Calculated properties

crystal	symmetry	case	functional	remark	m$_{e}$* [m_0]	lab value
scandium orthoaluminate	R3c, no. 161	-	RPBE	-	3.23	-
K1 O2 Sb1	R$\bar{3}$m, no. 166	-	rev-vdW-DF2	doubtful: the gap is so narrow that the bands may be inverted	0.37	-
cubic strontium titanium oxide	Pm$\bar{3}$m, no. 221	at p = 10 GPa	rev-vdW-DF2	-	0.53	SrTiO3 (Pm-3m): electron mass 1.5 mₑ (a cyclotron mass, at a low temperature, by quantum oscillations, on electron-doped single crystals)
ordered MoSe$_{1.5}$Te$_{0.5}$	Pmn2$_{1}$, no. 31	-	LDA	doubtful	0.52	-
Ba1 Bi1 Cl1 O2	Cmcm, no. 63	(001)-plane biaxial strain: -1%	LDA	doubtful	0.84	-
Nb2 O10 P1 Sb1	Pm, no. 6	-	PBE	-	0.79	-
Mo2 S7 Se1 W2	P3m1, no. 156	(0001)-plane biaxial strain: +2%	PBE+D3(BJ)	doubtful: the gap is so narrow that the bands may be inverted	0.61	-
wurtzite magnesium telluride	P6$_{3}$mc, no. 186	(0001) in-plane biaxial strain of +1%, no out-of-plane cell relaxation	PBEsol	-	0.16	-
Ga1 In1 S1 Se1	P3m1, no. 156	at p = 2 GPa	PBE+D3(BJ)	-	0.12	-
Al3 As2 Sb1	P3m1, no. 156	-	PBEsol	doubtful	0.10	-
vacancy-ordered double perovskite cesium hexachlorohafnate	-	-	r2SCAN	doubtful	2.06	-
Al2 Mg1 S2 Se2	R$\bar{3}$m, no. 166	-	SCAN	-	0.43	-